First-principles data

Task: estimate the r2SCAN+rVV10 result for a neutral oxygen-site vacancy (V(O)) in scheelite-type AgReO4.
Answer: total magnetic moment change ΔM upon vacancy formation 0.00 μ_B

Q: What does r2SCAN+rVV10 give for Ag2MgBr4 (space group I-42m)?
A: The volume is 29.9 Å³ per atom.

Task: estimate the HSE06 hybrid DFT result for PrVO4 (space group I41/amd) (remark: 4f levels left out).
Answer: calculated E_g (direct) 4.53 eV and calculated fundamental gap including spin–orbit effects 4.53 eV
Experiment gives PrVO4 (I41/amd) a band gap of 3.06 eV (optical absorption).

Task: estimate the r2SCAN meta-GGA result for Ni13Ga3Ge6 (space group P3121).
Answer: magnetic moment 0.00 μB per atom

Q: What does GGA-PBEsol give for Nb5Te4 (space group I4/m)?
A: The ρ is 8.45 g/cc, the ΔE vs. competing phases is -5 meV atom⁻¹ and the N(E_F) is 0.59 per eV per atom.

Task: estimate the r2SCAN meta-GGA result for Zr2TaC3 (space group I4/mmm).
Answer: formation energy per atom -0.91 eV per atom

Task: estimate the HSE06 hybrid DFT result for La7Cu16ScO32 (space group C2) (remark: the magnetic order is undecided).
Answer: magnetic moment 0.00 μB per atom

Task: estimate the r2SCAN meta-GGA result for eta-AuSn4 (space group Ccce).
Answer: calculated band gap 0.00 eV